Computed values

When CMo$_{2}$ (P$\bar{3}$m1) ((10$\bar{1}$0) biaxial strain, ε$_{∥}$ = +1.5%, ε$_{⊥}$ = 0) is calculated with HSE06, the lowest ω$_{opt}$(Γ) (< 0 if imaginary) is 189.5 cm-1.

When AlPd$_{2}$V (Fm$\bar{3}$m) is calculated with AM05 (remark: not the ground state), the cell volume per atom is 14.3 Å³/atom.

When ZnMg$_{4}$Te$_{5}$ (R3m) is calculated with DD-RSH-CAM+SOC, the calculated VBM–CBM gap is 2.82 eV.

We ran PET-OMat-S (machine-learned potential) on Fe$_{2}$BaSbAs (I4mm) (keeping the BaMn$_{2}$SbAs lattice) (remark: without LO-TO splitting) and found that its highest optical phonon frequency at Γ is 273 cm-1.

We ran BLYP on La4In2O (I4/mmm) and found that its mean density of states in a window of roughly ±0.2 eV centred on E$_{F}$ is 0.787 states/eV per atom.

When coloradoite (HgTe) is calculated with WC, the cell volume per atom is 34.8 Å³/atom. Experiment gives HgTe (F-43m) a volume of 34.01 Å³/atom (diffraction).

When CsLaTi2O6 (C2/m) is calculated with DD-RSH-CAM, the calculated E$_{g}$ (direct) is 6.811 eV.

We ran HSE06 on Ge$_{4}$S$_{7}$O (P1) and found that its calculated E$_{g}$ (direct) is 3.280 eV.

When AuHgPd$_{2}$Sc$_{2}$ (Amm2) is calculated with r²SCAN+SOC, the calculated VBM–CBM gap is 0.00 eV.

When orthorhombic WO$_{3}$ (Pbcn) (uniaxial strain ∥ [100]: +1%) is calculated with HSE06, the cell volume per atom is 13.7 Å³/atom. Measurements on unstrained WO3 (P21/c) find a volume of 13.24 Å³/atom (diffraction).

When TiMg$_{2}$O$_{4}$ (P$\bar{3}$m1) (applied [1$\bar{1}$00]–[0001] shear of +3%) is calculated with r²SCAN, the lowest ω$_{opt}$(Γ) (< 0 if imaginary) is 94.69 cm-1, the mean electronic dielectric constant ε$_{∞}$ is 3.285 and the directionally averaged long-wavelength refractive index is 1.812. Experimentally, unstrained TiMg2O4 (cubic, Fd-3m) has a refractive index of 1.959 (at 589 nm).

When SnSi$_{6}$C (P3m1) (under an applied pressure of 5 GPa) is calculated with r²SCAN, the mean density of states in a window of roughly ±0.2 eV centred on E$_{F}$ is 0.158 states/eV per atom.

We ran Stillinger-Weber (force field) on Zn$_{4}$HgSSe$_{4}$ (I$\bar{4}$m2) and found that its compression modulus is 66 GPa.

When ZrW2O8 (P-3m1) is calculated with PET-OMat-S+D3(BJ) (machine-learned potential), the cell volume per atom is 17.2 Å³/atom. Experiment gives ZrW2O8 (P213) a volume of 17.44 Å³/atom (diffraction).

When RuV$_{5}$Si$_{2}$ (P$\bar{4}$m2) is calculated with PBEsol, the elastic tensor component C$_{33}$ is 469.2 GPa, the elastic tensor component C$_{44}$ is 126.9 GPa, the ν$_{VRH}$ is 0.251, the longitudinal wave velocity of the polycrystalline aggregate is 7.790 km/s, the polycrystalline shear wave velocity is 4.491 km/s and the θ$_{D}$^el is 639.7 K.

We ran vdW-DF2 on Pb$_{2}$YSbO$_{6}$ (C2/m) (applied [001]–[010] shear of +4.5%) and found that its calculated VBM–CBM gap is 2.33 eV.